monoclinic AlGa3Te3Se [Cm, monoclinic] / rev-vdW-DF2 / lattice constant a: 6.960 Å / lattice parameter b: 4.026 Å / length of lattice vector c: 16.74 Å / density ρ: 4.943 g/cm^3 / average nearest-neighbour interatomic distance: 2.553 Å / mean bond length at the Al site for 4-fold coordination: 2.529 Å
tetragonal Cs2MgI4 [I4/mmm, tetragonal] / PBEsol / cell volume per atom: 44.6 Å3/atom
monoclinic PtNi2Ag3O6 [C2/m, monoclinic], (010) surface plane, 4.5 Å film / r²SCAN / WF: 5.18 eV
CuSiO3 [Pmma] / r2SCAN+D3(BJ) (remark: not the ground state) / lattice parameter b: 2.829 Å / length of lattice vector c: 4.623 Å; vs expt.: a = 8.774, b = 2.833, c = 4.636 Å (orthorhombic, CuGeO3 type, powder, standard setting, X-ray diffraction, on the paper's own axes)
VN [I41md], (110) surface, 6.6 Å film / HSE06 / calculated energy band gap: 0.87 eV; vs expt.: bulk VN (NaCl type, Fm-3m): band gap 0 eV (a metal, no gap)
tetragonal Ag2WSe4 [I-42m, tetragonal], atomically thin sheet, 1 layer / HISS / ionisation energy: 5.85 eV
tetragonal YCu4P2 [P4_2/mnm, tetragonal], neutral vacant yttrium site (Va_Y), 28-atom cell, from the pure elements / r²SCAN / defect formation energy: 3.66 eV
monoclinic ZrTi2NiSi4 [Pm, monoclinic], tungsten atom occupying a zirconium lattice site (W_Zr), 1 in 4 / PET-OMat-S (machine-learned potential) / ΔE_sub: 1.77 eV
hexagonal Hf4InN3 [P6_3/mmc, hexagonal], phosphorus atom occupying a nitrogen lattice site (P_N) (site 2 of 2), 1 in 18 / PBEsol / electronic density of states near the Fermi level (within about 0.4 eV): 0.252 states/eV per atom
monoclinic Ag2Sn3Se8 [C2/m, monoclinic], neutral silver-on-tin antisite defect (Ag_Sn) (site 1 of 2), 26-atom cell / PBEsol / average displacement of first-nearest-neighbor atoms away from the defect site: -0.017 Å / maximum atomic displacement in the host lattice: 0.609 Å
Al3PSb2 [Pm], neutral O interstitial, 48-atom cell, from the pure elements / r2SCAN+D4 (remark: doubtful: it includes the strain energy of another functional's geometry) / defect formation energy: -2.89 eV
Ba2SrPd [Immm], (010) surface, 9.1 Å film / r2SCAN+SOC / WF: 2.28 eV
Hf2CSe [P63/mmc], neutral Hf vacancy, 32-atom cell / HSE06 / electronic density of states near the Fermi level (within about 0.4 eV): 0.178 states/eV per atom
Ca3CoRhO6 [R-3c], In substituting for Rh, 1 in 4 / r²SCAN / total spin moment per cell: 16 μ_B / largest local magnetic moment (spin contribution): 2.897 μ_B
orthorhombic GaAlAs2 [Imm2, orthorhombic] / r2SCAN+D3(BJ) / electronic density of states near the Fermi level (within about 0.2 eV): 0.334 states/eV per atom
tetragonal MnSn2 (manganese distannide) [I4/mcm, tetragonal], niobium atom occupying a manganese lattice site (Nb_Mn), 1 in 8 / r²SCAN / electronic density of states near the Fermi level (within about 0.4 eV): 0.600 states/eV per atom / spin polarisation of the electronic states near the Fermi level: -26.67 % / total spin moment per cell: 22.73 μ_B / largest local magnetic moment (spin contribution): 3.720 μ_B